At the DFT (LDA) level, Ga2NSb in Pmc21, no. 26 (P = 8 GPa) shows a volume of 17.0 Å³/atom.
According to DFT-PBEsol, GeSi7 in Pmm2, no. 25 (uniaxial strain ε = +2% along [001]) has a volume of 20.5 Å³/atom.
According to AM05, the Hf-Rh-Pt compound HfRhPt in Imm2, no. 44 has a volume of 16.0 Å³/atom.
At the DFT-PBEsol level, the Au-In-Ga compound AuIn2Ga in R3m, no. 160 shows a volume of 22.9 Å³/atom.
At the SevenNet-l3i5 (machine-learned potential) level, ZrSnNa2SeS3 in Pm, no. 6 shows a volume of 23.8 Å³/atom.
According to DFT (LDA), the Ru-Ir compound Ru3Ir in Pmm2, no. 25 has a volume of 13.3 Å³/atom.
According to GFN1-xTB (tight binding), WZr3SSe7 in Pm, no. 6 (remark: doubtful: it relaxed to a cell whose proportions differ from the given one's by over 8%) has a volume of 22.2 Å³/atom.
According to DFT-PBEsol, the potassium telluride K2Te5 in C2/m, no. 12 has a volume of 36.0 Å³/atom.
Experimentally, GaNbO4 (C2) has a volume of 12.59 Å³/atom (diffraction). According to WC, gallium niobate in F-43m, no. 216 has a volume of 25.4 Å³/atom.
According to DFT-HSE06, the indium gallium arsenide InGa3As4 in Cm, no. 8 has a volume of 24.3 Å³/atom.
According to BEEF-vdW, the lanthanum zinc oxide La2ZnO4 in I4/mmm, no. 139 has a volume of 15.1 Å³/atom.
According to DFT-PBEsol, B20 RuGe in P213, no. 198 (uniaxial strain ε = -1% along [111]) has a volume of 14.0 Å³/atom.
At the vdW-DF-cx level, the Ag-Au-Sn compound AgAuSn8 in C222, no. 21 shows a volume of 25.8 Å³/atom.
In the lab, unstrained ZnO (P63mc) shows a volume of 11.90 Å³/atom (293 K, diffraction). At the PBEsol0 level, zinc-blende ZnO (uniaxial strain ε = -1.2% along [001]) shows a volume of 11.5 Å³/atom.
At the PET-OMat-S (machine-learned potential) level, Ba3P2O2Se6 in P-3m1, no. 164 ((0001) plane strained biaxially by +0.75%) shows a volume of 29.3 Å³/atom.
At the DFT-PBEsol level, the zirconium vanadium nitride ZrV3N4 in I4/mmm, no. 139 shows a volume of 9.4 Å³/atom.
At the DFT-PBEsol level, the zirconium platinum antimonide Zr6PtSb2 in P-62m, no. 189 shows a volume of 21.3 Å³/atom.
In experiments on unstrained BaTe (Fm-3m), the volume is 42.62 Å³/atom (diffraction). At the DFT-PBEsol level, B2 barium telluride ((001) plane strained biaxially by -1.5%) shows a volume of 35.3 Å³/atom.
At the DFT-PBEsol level, the lithium rhodium oxide Li3RhO4 in Cmmm, no. 65 shows a volume of 8.7 Å³/atom.
According to DFT-PBEsol, Ca2NBr in R-3m has a volume of 19.9 Å³/atom.
According to PET-OMat-S (machine-learned potential), the scandium gallium aluminum nitride ScGaAl2N4 in Cmmm, no. 65 ((100) plane strained biaxially by +1%) has a volume of 9.8 Å³/atom.
At the r²SCAN+D4 level, ZnNaSeH in R-3m, no. 166 shows a volume of 18.0 Å³/atom.
At the PET-OMAD-S (machine-learned potential) level, TlCu3S2 in P-3m1 shows a volume of 21.7 Å³/atom.
At the DFT-r2SCAN level, the Mg-Zr-Ag compound Mg4ZrAg in P4/mmm, no. 123 shows a volume of 20.7 Å³/atom.